Computed values

Q: What does r2SCAN give for hcp Cd ((10-10) biaxial strain, ε = -0.75%)?
A: The average Fermi velocity is 13.85 10⁵ m/s, the orientationally averaged unscreened plasma frequency is 7.844 eV, the bulk resistivity × MFP, directional mean is 12.76 10⁻¹⁶ Ω m² and the half-trace of the in-plane stress tensor (compression negative) is -0.779 GPa.

Q: What does EAM (force field) give for gamma′-TaCo₃?
A: The volume per atom is 12.3 Å³ per atom.
As measured, TaCo3 (Pm-3m) has a volume of 12.36 Å³/atom (diffraction).

Q: What does PBE give for Al2 N3 Sc1 (I-4m2) (remark: doubtful)?
A: The directional harmonic mean hole mass ⟨1/mh*⟩⁻¹ is 1.782 m_0.

Q: What does PBEsol give for NiAgIr2 (P4/mmm) (remark: doubtful)?
A: The average Fermi velocity is 3.034 10⁵ m/s.